{"compound": "RuWO5", "space_group": "I4mm", "system": "on the lattice of SnWO5", "method": "DFT (LDA)", "net magnetic moment [μB/atom]": 0.4}
{"compound": "LuVIn", "space_group": "Fmm2, No. 42", "system": "+1.5% (010) biaxial strain, out-of-plane dimension fixed", "method": "DFT-PBEsol", "net magnetic moment [μB/atom]": 0.0}
{"compound": "Ru3Ir2Co", "space_group": "P-3m1", "system": "+1.5% uniaxial strain along [0001]", "method": "PW91", "net magnetic moment [μB/atom]": 0.2}
{"compound": "AuCo9In2", "space_group": "Cmmm, No. 65", "system": "P = 6 GPa", "method": "DFT-r2SCAN", "net magnetic moment [μB/atom]": 1.3}
{"compound": "MnFeGe", "space_group": "P63/mmc", "method": "DFT (LDA)", "net magnetic moment [μB/atom]": 0.8}
{"compound": "Fe3Ni2", "space_group": "C2/m", "system": "-2.25% uniaxial strain along [001]", "lab value": "unstrained Fe0.6Ni0.4 (alloy, Fm-3m): saturation moment per atom = 1.82 μB", "method": "WC", "net magnetic moment [μB/atom]": 1.7}
{"compound": "Fe3PdPtNi", "space_group": "P4mm, No. 99", "method": "DFT-PBEsol", "remark": "not the ground state", "net magnetic moment [μB/atom]": 1.7}
{"compound": "NdIr3B2", "space_group": "P6/mmm, No. 191", "method": "DFT-PBE", "net magnetic moment [μB/atom]": 0.6}
{"compound": "LiCoF4", "space_group": "P21/c, No. 14", "system": "[100] axis strained uniaxially by -3%", "method": "DFT-r2SCAN", "remark": "not the ground state", "net magnetic moment [μB/atom]": 0.7}
{"compound": "Mn2SSe", "space_group": "P-6m2, No. 187", "system": "[1-100] axis strained uniaxially by -1%", "method": "DFT-PBE", "net magnetic moment [μB/atom]": 0.0}
{"compound": "V2S3Se", "space_group": "P3m1, No. 156", "method": "DFT-r2SCAN", "net magnetic moment [μB/atom]": 0.3}
{"compound": "Li2InV", "space_group": "P63/mmc, No. 194", "system": "P = 2 GPa", "method": "DFT-PBEsol", "net magnetic moment [μB/atom]": 0.7}
{"compound": "dicobalt germanide", "space_group": "Pnma, No. 62", "system": "+2% biaxial strain parallel to (010)", "method": "PW91", "net magnetic moment [μB/atom]": 0.3}
{"compound": "Fe4PtNi2", "space_group": "R-3m, No. 166", "method": "SCAN", "net magnetic moment [μB/atom]": 2.0}
{"compound": "CdCo5O6", "space_group": "P3m1", "system": "at 8 GPa", "method": "DFT-r2SCAN", "net magnetic moment [μB/atom]": 1.2}
{"compound": "ThCrSe3", "space_group": "Cmcm, No. 63", "method": "DFT-r2SCAN", "net magnetic moment [μB/atom]": 0.8}
{"compound": "CuAlCr4S8", "space_group": "F-43m", "system": "+1.5% biaxial strain in the (001) plane, other dimensions held", "method": "DFT-PBE", "net magnetic moment [μB/atom]": 0.9}
{"compound": "Mn2PBr", "space_group": "P3m1, No. 156", "system": "with the lattice vectors of Mn2PI", "method": "DFT-PBEsol", "net magnetic moment [μB/atom]": 2.0}
{"compound": "Cr3Co3Bi2", "space_group": "P-6m2, No. 187", "method": "DFT-PBE", "net magnetic moment [μB/atom]": 0.4}
{"compound": "antiperovskite Fe3PdN", "method": "DFT (LDA)", "net magnetic moment [μB/atom]": 1.4}
{"compound": "LiNiHfO4", "space_group": "Cmcm, No. 63", "method": "PBE+U", "net magnetic moment [μB/atom]": 0.1}
{"compound": "VTaSe4", "space_group": "P-6m2, No. 187", "system": "-1% biaxial strain parallel to (0001)", "method": "DFT-PBE", "net magnetic moment [μB/atom]": 0.2}
{"compound": "TiClF", "space_group": "P63/mmc, No. 194", "method": "DFT-HSE06", "net magnetic moment [μB/atom]": 0.4}
{"compound": "NbWV2O8", "space_group": "Cmm2, No. 35", "system": "-2.4% biaxial strain parallel to (100)", "method": "DFT-PBE", "net magnetic moment [μB/atom]": 0.2}
{"compound": "Ba2CuCo2O5", "space_group": "Immm", "method": "DFT-r2SCAN", "net magnetic moment [μB/atom]": 0.0}
{"compound": "CdCoS2", "space_group": "R3m", "method": "DFT-PBEsol", "net magnetic moment [μB/atom]": 0.5}
{"compound": "CoMnP", "space_group": "P-62m", "system": "+1.5% uniaxial strain along [1-100]", "lab value": "unstrained CoMnP (Pnma): net moment = 1.01 μB/atom (from the magnetisation)", "method": "DFT (LDA)", "net magnetic moment [μB/atom]": 0.9}
{"compound": "KBiRu2O6", "space_group": "Imm2, No. 44", "system": "[001] axis strained uniaxially by -1.5%", "method": "vdW-DF-C09", "net magnetic moment [μB/atom]": 0.3}
{"compound": "NiPt", "space_group": "Pm-3m, No. 221", "system": "with the lattice vectors of NiHg", "lab value": "unstrained Ni0.5Pt0.5 (alloy, Fm-3m): saturation moment per atom = 0.22 μB (average moment per atom)", "method": "DFT-PBEsol", "net magnetic moment [μB/atom]": 0.6}
{"compound": "ZrTiCu2", "space_group": "P4mm", "system": "-0.5% biaxial strain in the (001) plane", "method": "DFT-PBEsol", "remark": "doubtful", "net magnetic moment [μB/atom]": 0.2}
{"compound": "Ca2FeTeO6", "space_group": "Fm-3m", "system": "on the lattice of Sr2FeTeO6", "method": "DFT-PBEsol", "net magnetic moment [μB/atom]": 0.4}
{"compound": "FePtNi2", "space_group": "Pmm2", "system": "-4.5% biaxial strain in the (001) plane", "method": "DFT-PBE", "net magnetic moment [μB/atom]": 1.1}